Computed values

| Compound | Symmetry | System | Method | Result | lab value |
|---|---|---|---|---|---|
| monoclinic KSb5S8 | Pc | - | PBE0 | E_f -0.43 eV per atom | - |
| zincochromite (Cr2ZnO4) | - | - | PBE+D3 | spin moment per Cr atom 2.32 μB | - |
| γ-CuBr | F-43m | - | rVV10 | elastic stiffness coefficient c33 53.5 GPa; elastic stiffness coefficient c44 14.7 GPa; elastic stiffness coefficient c66 14.7 GPa | C44 14.7 GPa |
| rock-salt LiBr | Fm-3m | - | r2SCAN+rVV10 | computed min. direct gap 5.92 eV | band gap 7.6 eV (NaCl structure) |
| monoclinic In3AgK2Se6 | C2/c | - | RPBE | cell length a 12.169 Å; unit-cell parameter b 12.131 Å; cell length c 22.247 Å; β angle 98.23 degrees | - |
| cubic BAs | F-43m | - | PBE0 | isotropic shear modulus 140 GPa; orientation-averaged Young's modulus 319 GPa; polycrystalline Poisson's ratio ν 0.137; elastic stiffness coefficient c11 297 GPa; elastic stiffness coefficient c12 71.1 GPa; elastic stiffness coefficient c13 71.1 GPa | shear modulus 128 GPa (zincblende, single crystal, averaged), Young's modulus 388 GPa (cubic, single crystal), Poisson's ratio 0.22 (cubic), C11 285 GPa (cubic, single crystal, 298 K), C12 79.5 GPa (zinc blende, single crystal, from C11 and literature bulk modulus) |
| antifluorite Rb2S | - | - | revPBE | computed electronic band gap 2.07 eV | - |
| zinc-blende BeTe | - | - | DFT-HSE06 | incompressibility 60 GPa | bulk modulus 66.8 GPa (zinc blende (B3), powder, 300 K) |
| chalcopyrite-type SnZnSb2 | - | - | revPBE | E_f -0.08 eV per atom | - |
| P2Se5 | P21/c | on the r2SCAN+rVV10 structure | r2SCANh | computed electronic band gap 1.93 eV | - |
| zinc-blende AlSb | - | structure relaxed with r2SCAN+rVV10 | r2SCAN+rVV10 with independent particles and G0W0's gap, at 589 nm | real part of the refractive index 3.54; birefringence δ 0.000 | refractive index 3.4 (zincblende, 300 K) |
| cubic Eu | Im-3m | - | DFT-PBE | average volume per atom 42.1 Å3/atom | - |
| beta-GaN | - | - | HSEsol | computed electronic band gap 3.12 eV | band gap 3.3 eV (zincblende, 0 K) |
| spinel Cr2CdSe4 | Fd-3m | - | r2SCAN+D4 | spin moment per Cr atom 2.94 μB | - |
| monoclinic CuCdSe2O6 | P21/c | - | rVV10 | spin moment per Cu atom 0.59 μB | - |
| ZrGeO4 | I41/a | - | optB88-vdW | E_f -2.79 eV per atom | - |